{"compound": "FeCo2NiB2", "space_group": "Cm", "system": "-2% biaxial strain in the (010) plane", "method": "PET-OMat-S (machine-learned potential)", "average volume per atom [Å³/atom]": 8.6}
{"compound": "monoclinic Cs2BiVO4", "space_group": "#5", "method": "DFT (PBE)", "remark": "doubtful", "maximum site-projected spin moment [μB]": 1.087}
{"compound": "MgI2", "system": "sheet, uniaxial strain ε_yy = -0.8%, y in-plane and ⊥ shortest lattice vector", "method": "vdW-DF-cx", "ionization potential [eV]": 6.20}
{"compound": "tetragonal SrSnO3", "space_group": "#127", "system": "+1.6% biaxial (001) strain at constant perpendicular cell length", "method": "DFT (PBE)", "mean distance to the closest neighbouring atom [angstrom]": 2.210, "minimum first-shell coordination distance d_min of Sr [angstrom]": 2.656, "maximum first-shell Sr–neighbour separation r_max [angstrom]": 2.918}
{"compound": "tetragonal Mg2ScNbO6", "space_group": "#123", "method": "hybrid DFT (HSE06)", "theoretical direct band gap [eV]": 3.174}
{"compound": "tetragonal Co2GaAl", "space_group": "#123", "system": "uniaxially strained by +1% along [110]", "method": "DFT (PBE)", "average volume per atom [Å³/atom]": 11.9}
{"compound": "alpha-SnO", "space_group": "#129", "method": "PBE+D3(BJ)", "average volume per atom [Å³/atom]": 17.5, "expt.": "volume 18.13 Å³/atom (296 K, diffraction)"}
{"compound": "L12 PdCu3", "system": "+1% biaxial strain parallel to (111)", "method": "MEAM (force field)", "remark": "without LO-TO splitting", "ω_max(Γ) [cm⁻¹]": 207}
{"compound": "monoclinic W2Mo2S7Se", "space_group": "#6", "system": "-0.8% biaxial strain parallel to (001)", "method": "GFN1-xTB (tight binding)", "remark": "doubtful: it relaxed to a cell whose proportions differ from the given one's by over 8%", "CBM effective mass [m_e]": 0.97}
{"compound": "antifluorite Mg2Pb", "system": "4.5 GPa", "method": "r²SCAN+SOC", "average volume per atom [Å³/atom]": 24.1, "expt.": "Mg2Pb (Fm-3m) at ambient pressure: volume 26.38 Å³/atom (293 K, diffraction)"}
{"compound": "MgY4ScFe2", "space_group": "R-3m", "method": "optB88-vdW", "magnetic moment per atom [μ_B/atom]": 0.31}
{"compound": "monoclinic V9Mn3B8", "space_group": "#10", "method": "DFT (PBE)", "lattice parameter a [angstrom]": 5.614, "cell length b [angstrom]": 3.017, "c lattice constant [angstrom]": 11.22, "cell angle beta (conventional cell) [degrees]": 90.00}